Within DFT-r2SCAN, Pb2CoCdO4 (P4/mmm) is found to have a magnetic moment per atom of 0.25 μB per atom.
As measured, AlAs (F-43m) has a Debye temperature of 416 K (single crystal). Within MACE-MPA-0 (machine-learned potential), NaCl-type AlAs is found to have a Debye temperature (elastic) of 362.7 K.
Within HSE06@PBE, Al2YLaO6 (#164) is found to have a theoretical electronic band gap of 5.04 eV.
Within DFT (LDA), ReBeN2 (#194) (remark: doubtful: it includes the strain energy of another functional's geometry) is found to have an E_form of -0.41 eV/atom.
AgRbCl2 (#123) was studied in DFT-PBEsol, where its bulk modulus B equals 29 GPa.
Within HSE06@PBE, SbAsTa2O8 (#1) is found to have a theoretical direct band gap of 4.051 eV.
Within DFT-PBE, CsBr (#221) (lattice parameters set to CsI values) is found to have a harmonic mean of the directional hole effective masses of 1.874 m_e.
Within DFT-PBEsol, NiSi2 (Fm-3m) (-1% uniaxial strain along [111]) is found to have a density of states within about 0.2 eV of the Fermi energy of 0.298 states/eV per atom, a mean Fermi speed of 6.504 10⁵ m/s, a strain energy Es of 0.883 meV atom⁻¹ and an applied uniaxial stress (σ > 0 for tension) of -2.122 GPa.
When SiO2 (amorphous) is measured, the electron mass is 0.5 m_e (film, tunnelling effective mass, thermally grown thin oxide, Fowler-Nordheim tunnelling). β-tridymite SiO2 (#194) ((10-10) biaxial strain, ε = -0.8%) was studied in DFT-PBE, where its me* equals 0.58 m_e.
Within DFT-HSE06, ScFeLa2O6 (#123) (external pressure of 5 GPa) is found to have a theoretical electronic band gap of 0.00 eV.
Within DFT-r2SCAN, Sn3HfO8 (#111) (external pressure of 4 GPa) is found to have a harmonic mean of the directional hole effective masses of 1.285 m_e.
MoW2NbSe8 (#25) (ε_[001] = -3%, uniaxial) was studied in PBE+D3(BJ) (remark: doubtful), where its density of states within about 0.4 eV of the Fermi energy equals 0.278 states/eV per atom.
Within rigid-ion Morse (force field), SnZrSr2O6 (#83) (biaxially strained by +2% in the (001) plane, cell otherwise fixed) is found to have a strain energy Es of 11.29 meV atom⁻¹ and an average in-plane normal stress (+ tensile, − compressive) of 6.247 GPa.
AlGa2P3 (#156) ((0001) biaxial strain, ε = -1%) was studied in PBE+D3(BJ)+SOC, where its theoretical electronic band gap equals 1.47 eV.
Within PW91, CaCu5-type Ni5La (biaxially strained by +1.6% in the (0001) plane, cell otherwise fixed) is found to have a density of states within about 0.2 eV of the Fermi energy of 0.979 states/eV per atom, a spin polarization near the Fermi level of -36.75 % and a maximum local spin moment of 0.343 μB.
When RuTe2 (Pa-3) is measured, the volume is 21.75 Å³/atom (diffraction). RuTe2 (#205) was studied in DFT-PBE, where its atomic volume equals 22.5 Å³ per atom.
Within DFT-PBEsol, Ni2PtPdCo2 (#156) (ε_[0001] = -1.6%, uniaxial) is found to have a theoretical electronic band gap of 0.00 eV.
Experiment gives SnSr2O4 (I4/mmm) a = 4.037, c = 12.53 Å (K2MgF4 type). K2NiF4-type SnSr2O4 (#139) was studied in DFT-PBEsol, where its volumetric mass density equals 5.734 g cm⁻³, its mean nearest-neighbor separation equals 2.141 Å, its lattice constant a equals 4.064 Å, its c equals 12.56 Å and its ⟨dNN⟩ (Sn site, 6-fold coordination) equals 2.043 Å.
In experiments on HgI (I4/mmm), the formation enthalpy is -0.3143 eV/atom (298 K). moschelite (HgI) (I4/mmm) was studied in SevenNet-0 (machine-learned potential) (remark: doubtful: it includes the strain energy of another functional's geometry), where its E_form equals -0.35 eV/atom.
Within MACE-MPA-0 (machine-learned potential), Nb6ZnSn (Pm-3) is found to have a polycrystalline shear modulus in the Voigt-Reuss-Hill approximation of 55.51 GPa, a Young's modulus (Voigt–Reuss–Hill average) of 143.2 GPa, an elastic stiffness c11 of 194.6 GPa, an elastic stiffness c12 of 73.02 GPa, an elastic stiffness c44 of 52.24 GPa and a Hill-averaged Poisson ratio of 0.290.
galena (PbS) (Fm-3m) (-0.75% uniaxial strain along [001]) was studied in PET-OMat-S (machine-learned potential), where its strain energy Es equals 0.604 meV atom⁻¹ and its applied uniaxial stress (σ > 0 for tension) equals -0.952 GPa.
Within DFT (LDA), a sheet of GeSe (both in-plane lattice constants changed by -0.5%) (remark: doubtful) is found to have an electron affinity χ of 3.72 eV.
CuAl (#59) ((010) biaxial strain, ε = +3.6%) was studied in DFT-PBE (remark: doubtful), where its strain energy Es equals 13.54 meV atom⁻¹.
As measured, unstrained BaAg2GeS4 (I-42m) has a volume of 23.36 Å³/atom (diffraction). Within DFT-PBE, BaAg2GeS4 (I-42m) (+2% biaxial strain in the (001) plane) is found to have an atomic volume of 25.0 Å³ per atom.
NbHfCN (#156) was studied in DFT-PBE, where its atomic volume equals 11.9 Å³ per atom.
Within MACE-MPA-0 (machine-learned potential), half-Heusler ZnLiP (lattice parameters set to LiZnAs values) is found to have a lowest zone-centre optic mode frequency (negative when imaginary) of 174.5 cm^-1.
InCuF4 (#12) ((001) biaxial strain, ε = -1.6%) was studied in DFT-PBEsol (remark: doubtful), where its lowest zone-centre optic mode frequency (negative when imaginary) equals 32.87 cm^-1.
In the lab, unstrained NiF2 (P42/mnm) shows an ordered moment of 1.99 μB (for Ni, at a low temperature). rutile NiF2 ((001) biaxial strain, ε = +1.6%) was studied in DFT-PBEsol, where its harmonic mean of the directional hole effective masses equals 6.029 m_e, its maximum local spin moment equals 1.565 μB, its strain energy Es equals 2.910 meV atom⁻¹ and its average in-plane normal stress (+ tensile, − compressive) equals 2.628 GPa.
CaHfLi2Sn4 (P4/mmm) was studied in rev-vdW-DF2, where its E_form equals -0.34 eV/atom.
Within PET-OMat-S (machine-learned potential), SiGe3 (#156) is found to have an E_form of 0.02 eV/atom.
Zn2Cd2S3Se (#156) (biaxially strained by +3% in the (0001) plane, cell otherwise fixed) was studied in PBE0@PBE, where its theoretical electronic band gap equals 2.84 eV.
Measurements on ZnS (P63mc) find a bulk modulus of 80 GPa (energy-dispersive x-ray diffraction in a diamond anvil cell). Within DFT-PBEsol, wurtzite ZnS (#186) (starting from the wurtzite structure) is found to have a bulk modulus B of 79 GPa.